Compound, Symmetry, Case, Method, Cell volume per atom [Å³ per atom], measured
wurtzite SiGe, -, -2.4% [0001] uniaxial strain, MACE-MPA-0 (machine-learned potential), 21.5, -
tetragonal SnSi3Ge4, "I-42m, #121", -, GGA-PBE, 23.8, -
rhombohedral GaFeO3, "R-3, #148", -1.5% [1-100] uniaxial strain, PET-OMat-S (machine-learned potential), 10.3, -
monoclinic Ga3AlO6, "Cm, #8", -2% [010] uniaxial strain, GGA-PBEsol, 10.1, -
monoclinic RuCuAl4, "P2_1/m, #11", -3% [001] uniaxial strain, PET-MAD-S 1.6 (machine-learned potential), 15.9, -
tetragonal InPS4, "I-4, #82", (100)-plane biaxial strain: -1.5%, MACE-MPA-0 (machine-learned potential), 25.0, unstrained InPS4 (I-4): volume = 23.87 Å³/atom (diffraction)
monoclinic WMoSi4, "P2, #3", (100)-plane biaxial strain: +0.5%, GGA-PBEsol, 13.4, -
monoclinic BaNaAgSnSe4, "C2, #5", at 1 gigapascals, PET-OMat-S (machine-learned potential), 29.1, -